Calculated properties

Crystal & Space group & Theory & Remark & Pugh's ratio B/G & P-wave velocity V$_P$ [km s⁻¹] & Sound velocity v$_T$ (shear mode) [km s⁻¹] & Mean sound speed [km s⁻¹] & Debye temperature θ$_D$ [K] & κ$_{min}$ [W/(m K)] & observed \\
\hline
TiBaP$_2$S$_8$ & P$\bar{3}$, trigonal & r2SCAN & - & 1.40 & 4.76 & 2.88 & 3.18 & 337 & 0.74 & - \\
SiO$_2$ (silica) & I$\bar{4}$2d, tetragonal & r2SCAN & - & 0.80 & 5.54 & 3.79 & 4.13 & 499 & 1.2 & SiO2 (C2/c): mean speed of sound 5.042 km/s (measured elastic constants); SiO2 (P3121): transverse speed of sound 4.09 km/s (295 K, Voigt-Reuss-Hill average of measured elastic constants); SiO2 (amorphous): longitudinal speed of sound 5950 m/s (approximate, in silica optical fiber), Debye temperature 499.3 K (298 K, from elastic constants, resonance) \\
Zn$_8$Ag$_3$Mg & P3m1, trigonal & r2SCAN & metallic, and in good metals electrons carry most of the heat & 1.97 & 4.45 & 2.45 & 2.73 & 328 & 0.85 & - \\
C8H12Br2Se & C2/c & r²SCAN+rVV10 & - & 2.03 & 3.00 & 1.64 & 1.83 & 249 & 0.73 & - \\